Computed values

We ran DFT-PBEsol on Cs₂AgInBr₃Cl₃ [Fmm2] and found that its volume is 30 Å³ per atom.

We ran r2SCAN+D3(BJ) on ordered Sc₀.₅In₀.₅N(112̄0) surface [R3̄m] (thickness t = 11.5 Å) and found that its electron affinity is 3.5 eV.

When delafossite CuRhO2 [R-3m] is calculated with DFT-PBEsol, the volume is 12 Å³ per atom. Experiment gives it a volume of 11.71 Å³/atom (diffraction).

When the iridium platinum oxide IrPtO₄ [Cmmm] is calculated with DFT-PBE, the lattice constant a is 6.435 Å, the lattice constant b is 6.467 Å, the lattice constant c is 3.206 Å, the density is 11.23 g/cm³, the mean distance to the nearest neighbour is 1.990 Å and the mean distance from Ir to its 6 nearest neighbours is 2.000 Å.

We ran DFT-PBEsol on Tiᵢ× in titanium mercury lead carbide Ti₄HgPbC₂ [P6̄m2] (32-atom host supercell, chemical potentials taken from the elemental phases) and found that its defect formation energy is 3.8 eV.

We ran PET-OMat-S (machine-learned potential) on the (112̄0) face of scandium thallium sulfide ScTlS₂ [P6₃/mmc] (thickness t = 9.3 Å) and found that its surface energy is 0.5 J/m².

We ran DFT-PBEsol on Hf_Ta in zirconium tantalum carbide ZrTaC₂ [R3̄m] (1-in-7 replacement) and found that its density of states within about 0.4 eV of the Fermi level is 0.266 states/eV per atom.

We ran DFT-PBE on MgZn₂Si₃N₆ [P31m] and found that its bulk modulus is 159 GPa.

We ran DFT (LDA) on rock-salt HfC(001) surface (thickness t = 4.6 Å) and found that its mean distance to the nearest neighbour is 2.175 Å, its distance between the film's outermost nuclei is 2.191 Å and its shortest distance between two atoms is 2.175 Å.

We ran DFT-r2SCAN on Zn_Al in Al (1-in-27 replacement) and found that its lattice constant a is 3.986 Å, its mean distance from the doped site to its 12 nearest neighbours is 2.813 Å and its change in volume per atom is -0.205 %.

When the (010) surface of Hg3S2Se [Cm] (19.0 Å film) is calculated with DFT-PBEsol, the electron affinity is 5.2 eV.

When intermetallic Fe₂PtNi₉(0001) surface [P3̄m1] (thickness t = 6.2 Å) is calculated with SevenNet-0 (machine-learned potential), the surface energy is 2.0 J/m².

We ran DFT-PBE on rutile-type ZrO₂(001) surface (thickness t = 4.8 Å) and found that its electron affinity is 2.1 eV. In experiments on ZrO2 (phase not stated), the electron affinity is 2.5 eV.

We ran DFT-PBEsol on RuTi [R-3m] and found that its resistivity times mean free path, ρλ (along c) is 14.58 10⁻¹⁶ Ω m².

When Cd_Ga (next to 1 Ga and 3 S) in ordered GaSe₀.₅S₀.₅ [P6̄m2] (1-in-16 replacement) is calculated with PBE+D3(BJ), the lattice constant a is 3.729 Å, the lattice constant c is 15.39 Å, the mean distance from the doped site to its 4 nearest neighbours is 2.519 Å and the change in volume per atom is -0.022 %.

We ran DFT-PBE on N_O (site 3 of 4) in ScInSi₂O₇ [C2] (1-in-21 replacement) and found that its computed widest gap near the Fermi level is 1.656 eV and its computed gap between filled and empty levels is 0.820 eV.

We ran rev-vdW-DF2 on an isolated sheet of vulcanite CuTe [Pmmn] (2 ML) and found that its computed band gap is 0.0 eV.

We ran MACE-MPA-0 (machine-learned potential) on SnHf₂SiO₈ [Imm2] and found that its volume is 11 Å³ per atom.

When intermetallic TiW(100) surface [P2₁/m] (thickness t = 10.9 Å) is calculated with DFT (LDA), the density of states within about 0.2 eV of the Fermi level is 1.294 states/eV per atom.

When alpha-GeTe(112̄0) surface (thickness t = 6.2 Å) is calculated with optB88-vdW, the ionization potential is 4.8 eV.

When AgPS₃ [C2/m] is calculated with DFT-PBEsol, the volume is 21 Å³ per atom. Experimentally, it has a volume of 21.13 Å³/atom (diffraction).

When the (010) surface of HfNb2TiC4 [C2/m] (7.9 Å film) is calculated with DFT (LDA), the work function is 4.1 eV.

We ran DFT-PBEsol on Cr_Mn (site 2 of 2) in C14 TiMn₂ (12.5% Cr doping) and found that its lattice constant a is 4.704 Å, its lattice constant c is 7.690 Å, its mean distance from the doped site to its 6 nearest neighbours is 2.382 Å and its change in volume per atom is 0.892 %.

We ran DFT-PBEsol on TlAlPAs [Pmm2] and found that its lattice constant a is 4.101 Å, its lattice constant b is 4.136 Å and its lattice constant c is 5.842 Å.